{"compound": "Sn3Ge3SeS3Te2", "space_group": "Cm, no. 8", "method": "HSE06", "remark": "doubtful: it includes the strain energy of another functional's geometry", "ΔE_mix vs. Cm Sn3Ge3Se4Te2 and Cm Sn3Ge3S4Te2 [meV per atom]": 0.142}
{"compound": "kesterite-type Ag2ZnGeS4", "method": "HSE06", "computed minimum direct band gap [eV]": 2.172, "measured": "Ag2ZnGeS4 (tetragonal, I-42m): band gap 2.5 eV"}
{"compound": "K6OTe2", "space_group": "P-3m1", "method": "r²SCAN", "formation enthalpy [eV atom⁻¹]": -1.23}
{"compound": "AlGe2Sb", "space_group": "I-42d, no. 122", "method": "MS2", "computed energy gap [eV]": 0.56}
{"compound": "Cs2AuAs", "space_group": "Cmcm, no. 63", "method": "PBEsol", "computed minimum direct band gap [eV]": 0.865}
{"compound": "ZnFeSe2", "space_group": "P-4m2, no. 115", "method": "LDA+SOC", "remark": "not the ground state", "magnetic moment [μB per atom]": 0.97}
{"compound": "KGeO6I", "space_group": "P312", "system": "+1.2% uniaxial strain along [1-100]", "method": "optB88-vdW", "E(ε) − E(0) [meV per atom]": 0.851, "uniaxial stress (tension positive) [GPa]": 1.450}
{"compound": "Pd2AuZn3", "space_group": "P4/mmm, no. 123", "system": "+1% biaxial strain in the (001) plane", "method": "HSE06", "volume per atom [A^3/atom]": 14.8}
{"compound": "Al4P3As", "space_group": "P-4m2, no. 115", "system": "+1.6% uniaxial strain along [100]", "method": "PET-OMat-S (machine-learned potential)", "average κL at room temperature [W/(m K)]": 42.96, "κL (⊥ c, 300 K) [W/(m K)]": 49.62, "lattice thermal conductivity in the c direction at room temperature [W/(m K)]": 29.66, "κl,avg (300 K, no isotope scattering) [W/(m K)]": 42.96}
{"compound": "Pd2Tl3", "space_group": "P-3m1, no. 164", "method": "PBEsol", "remark": "without LO-TO splitting", "highest optical phonon frequency at Γ [cm⁻¹]": 151}
{"compound": "BaCu2As2", "space_group": "P4/nmm", "method": "HISS", "N(E) within ~0.2 eV of EF [states/eV per atom]": 0.293}
{"compound": "Ga4NP2Sb", "space_group": "R3m", "method": "SevenNet-l3i5 (machine-learned potential)", "second-order elastic constant C44 [GPa]": 19.53, "Poisson's ratio (Voigt–Reuss–Hill average)": 0.358, "longitudinal sound velocity vl (polycrystalline) [km/s]": 4.508, "speed of sound (shear waves, polycrystal) [km/s]": 2.117, "Debye temperature ΘD from the average sound velocity [K]": 259.3}
{"compound": "InAl4PAs4", "space_group": "R3m, no. 160", "method": "r²SCAN", "me* [m_0]": 0.34}
{"compound": "Ga4CO4", "space_group": "I-4, no. 82", "system": "+1% uniaxial strain along [110]", "method": "GFN1-xTB (tight binding)", "E(ε) − E(0) [meV per atom]": 0.473, "uniaxial stress (tension positive) [GPa]": 1.072}
{"compound": "ZrNi5", "space_group": "Cmmm", "method": "RPA@r2SCAN", "formation enthalpy [eV atom⁻¹]": -0.22, "measured": "ZrNi5 (F-43m): formation enthalpy -210 kJ/mol"}
{"compound": "ScPdCuGe2", "space_group": "I-4m2, no. 119", "system": "-2.4% biaxial strain in the (001) plane", "method": "r²SCAN", "remark": "without LO-TO splitting", "highest optical phonon frequency at Γ [cm⁻¹]": 304}
{"compound": "Pb4SnSe3Te2", "space_group": "R3m", "method": "HSE06", "remark": "doubtful: the cells may differ in a second way, such as a distortion that only some of them made, so their differences needn't come from the stated change", "computed minimum direct band gap [eV]": 0.743}
{"compound": "AgTeF6", "space_group": "Fm-3m, no. 225", "method": "HSEsol", "N(E) within ~0.2 eV of EF [states/eV per atom]": 0.160}
{"compound": "RbGaBr6", "space_group": "P1", "method": "PBEsol", "K0 [GPa]": 5}
{"compound": "Rh4Fe", "space_group": "I4/m", "method": "MACE-MPA-0 (machine-learned potential)", "remark": "not the ground state; without LO-TO splitting", "highest optical phonon frequency at Γ [cm⁻¹]": 199}
{"compound": "AgAlSeS", "space_group": "Cc, no. 9", "method": "PBEsol", "K0 [GPa]": 65}
{"compound": "Ag2GeS2Te", "space_group": "Cmc2_1, no. 36", "method": "HSE06", "highest zone-center phonon frequency of the computed cell [cm⁻¹]": 406.4}
{"compound": "WC-type NbN", "space_group": "P-6m2", "system": "-2% uniaxial strain along [11-20]", "method": "HSE06", "lowest Γ-point phonon frequency excluding acoustic modes (imaginary reported as negative) [cm⁻¹]": 545.7}
{"compound": "H2Pb2Se2BrCl", "space_group": "Cm", "method": "MVS", "orientationally averaged effective hole mass (harmonic average) [m_0]": 0.874}
{"compound": "LaZr3N4", "space_group": "Cmmm, no. 65", "method": "MACE-MPA-0 (machine-learned potential)", "K0 [GPa]": 198}
{"compound": "BaMg2As2O8", "space_group": "R-3, no. 148", "system": "at 4.5 GPa", "method": "r²SCAN", "static relative permittivity": 8.3}
{"compound": "Na4Pt2S2TeSe", "space_group": "Cm", "method": "r²SCAN", "remark": "without LO-TO splitting", "highest optical phonon frequency at Γ [cm⁻¹]": 321}
{"compound": "Mo3AsP2", "space_group": "P-62c", "method": "PBEsol", "N(E) within ~0.4 eV of EF [states/eV per atom]": 0.416, "polycrystalline shear modulus in the Voigt-Reuss-Hill approximation [GPa]": 130.4, "isotropic Young's modulus in the Voigt–Reuss–Hill (VRH) scheme [GPa]": 327.9, "highest zone-center phonon frequency of the computed cell [cm⁻¹]": 425.1, "ΔE_mix vs. P-6m2 MoP and P-6m2 MoAs [meV per atom]": 19.78, "Poisson's ratio (Voigt–Reuss–Hill average)": 0.257}
{"compound": "Al5N2As3", "space_group": "R3m", "system": "on the lattice of Al5N2P3", "method": "PET-MAD-S 1.6 (machine-learned potential)", "lowest Γ-point phonon frequency excluding acoustic modes (imaginary reported as negative) [cm⁻¹]": 45.77}
{"compound": "LaYInGa", "space_group": "P4mm, no. 99", "method": "PBEsol", "lowest Γ-point phonon frequency excluding acoustic modes (imaginary reported as negative) [cm⁻¹]": 81.70, "basal-plane resistivity due to electron-phonon scattering at room temperature [μΩ·cm]": 46.27, "c-axis electron-phonon resistivity at room temperature [μΩ·cm]": 61.71, "electron-phonon coupling constant λ": 0.430, "electron mean free path (EMFP) at room temperature [nm]": 4.886}
{"compound": "LaFeMnSi2", "space_group": "F222, no. 22", "method": "PBEsol", "N(E) within ~0.4 eV of EF [states/eV per atom]": 0.769, "spin polarisation of the electronic states near the Fermi level [%]": -28.38, "highest zone-center phonon frequency of the computed cell [cm⁻¹]": 405.2, "largest local spin magnetic moment μ_spin [Bohr magnetons]": 2.121}
{"compound": "Ba4Ra2As3I3", "space_group": "P-1, no. 2", "method": "PBEsol", "polycrystalline shear modulus in the Voigt-Reuss-Hill approximation [GPa]": 13.91, "isotropic Young's modulus in the Voigt–Reuss–Hill (VRH) scheme [GPa]": 35.41, "highest zone-center phonon frequency of the computed cell [cm⁻¹]": 133.2, "ΔE_mix vs. R-3m Ra2AsI and R-3m Ba2AsI [meV per atom]": 2.808, "Poisson's ratio (Voigt–Reuss–Hill average)": 0.273, "longitudinal sound velocity vl (polycrystalline) [km/s]": 2.880}